AuInBr₄ [C2/m]; DFT (LDA); average electron effective mass: 0.30 mₑ
SiWO₅ [I4mm], under an applied pressure of 3 GPa; DFT-PBE (remark: doubtful); average electron effective mass: 1.10 mₑ
Zn2InAl3O8 [R-3m]; MACE-MPA-0 (machine-learned potential); lowest zone-center optical phonon frequency (negative if imaginary): 128.5 1/cm
HfNbTa₂Si₂ [Amm2], under an applied pressure of 6 GPa; DFT (LDA); volume per atom: 15.8 Å³/atom
B27 titanium monosilicide; DFT-PBE (remark: without LO-TO splitting); highest Γ-point phonon frequency: 449 1/cm
Ba₂ZrSnO₆ [Fm-3m], under biaxial strain of +2% in the (001) plane, other dimensions fixed; PET-OMat-S (machine-learned potential); strain energy: 11.98 meV per atom; average in-plane stress (tensile positive): 6.042 GPa
ordered In₀.₁₂₅Ga₀.₈₇₅Se [P3m1], under biaxial strain of -3% in the (0001) plane; MACE-MPA-0+D3(BJ) (machine-learned potential); volume per atom: 24.2 Å³/atom
HfMoC2 [R-3m]; WC; density of electronic states g(E) within roughly 0.2 eV on either side of the Fermi level: 0.316 states/eV per atom; mean Fermi speed: 5.141 10⁵ m/s
In₄N₃Cl₃ [Cm], under biaxial strain of -1% in the (001) plane; DFT (r2SCAN); calculated band-gap energy: 0.39 eV
Sb2SSeTe, sheet, +3% biaxial strain in its plane; r2SCAN+D3(BJ) (remark: doubtful); electron affinity χ: 4.43 eV
KLiSnN₂ [P-4m2]; DFT (r2SCAN); calculated band-gap energy: 0.87 eV
SiGe [P3m1]; GFN1-xTB (tight binding); volume per atom: 23.0 Å³/atom
Pb₂ScNbO₆ (lead scandium niobate) [P4/mmm]; rSCAN; calculated band-gap energy: 1.73 eV; vs lab value: Pb2ScNbO6 (alloy, Pm-3m): band gap = 3.2 eV (optical absorption edge)
CoPdNi [P-3m1]; DFT-PBE; density of electronic states g(E) within roughly 0.2 eV on either side of the Fermi level: 1.206 states/eV per atom; spin polarization near the Fermi level: -71.32 %; max. atomic spin moment ms: 1.822 μ_B
PtMoS4 [P2/m], at 1 GPa; optB88-vdW; volume per atom: 18.9 Å³/atom
In₆GaSb [P-6m2]; rev-vdW-DF2 (remark: doubtful: it includes the strain energy of another functional's geometry); E_f: 0.04 eV/atom
Ta₂NbC₃ [P-3m1]; DFT (r2SCAN); total density of states (TDOS) at EF: 0.275 states/eV per atom
Hf₅Nb₃ [Pm], under an applied pressure of 10 GPa; DFT (LDA); density of electronic states g(E) within roughly 0.2 eV on either side of the Fermi level: 1.084 states/eV per atom
TiTaNbRu₃ [Amm2]; DFT (r2SCAN); E_f: -0.48 eV/atom
Hf₃WGe₃Si₅ [P2]; PET-OMAD-S (machine-learned potential); volume per atom: 15.7 Å³/atom
SrVO₃ [Pm-3m], same cell size and shape as SrMoO₃; hybrid DFT (HSE06); max. atomic spin moment ms: 0.951 μ_B
IrRhCo2 [Cm], +1% uniaxial strain along [010]; optB88-vdW; magnetic moment per atom: 0.58 μB/atom
PbGe₂Si₅ [R3m]; LAK; calculated band-gap energy: 0.00 eV
AgCd₂CCl [P4/mmm], applied [100]–[001] shear of +0.75%; PBEsol+D3(BJ); strain energy: 0.065 meV per atom; shear stress: 0.164 GPa
CaAu₂Si₂ [I4/mmm]; DFT-PBE; volume per atom: 19.3 Å³/atom; vs lab value: volume = 18.70 Å³/atom (diffraction)
Cu₂InGaSe₄ [Fmm2]; AM05 (remark: doubtful: it includes the strain energy of another functional's geometry); total-energy difference E − E(ordered I-4): 0.421 meV per atom
LaBiRu₂O₆ [R32]; DFT (LDA); magnetic moment per atom: 0.16 μB/atom
V₃PdCu₃Mg [P4mm], under biaxial strain of +1.2% in the (001) plane; DFT-PBEsol (remark: doubtful: the average over energy may be far from the value at the Fermi level itself, and can even change the other way); density of electronic states g(E) within roughly 0.2 eV on either side of the Fermi level: 0.601 states/eV per atom
cubic perovskite cesium cadmium fluoride, under biaxial strain of +1% in the (111) plane; DFT-PBE; average electron effective mass: 0.41 mₑ
NiPt [R-3m], spins ferromagnetic; DFT-PBEsol; magnetic moment per atom: 0.48 μB/atom; vs lab value: NiPt (disordered, Fm-3m): saturation moment per atom = 0.25 μB (disordered, vibrating sample magnetometer)
Ag2CoAl [Fm-3m]; EAM (force field); volume per atom: 15.8 Å³/atom
CrNbO4 [I-4m2], +0.5% biaxial strain in the (110) plane; DFT-PBEsol; magnetic moment per atom: 0.49 μB/atom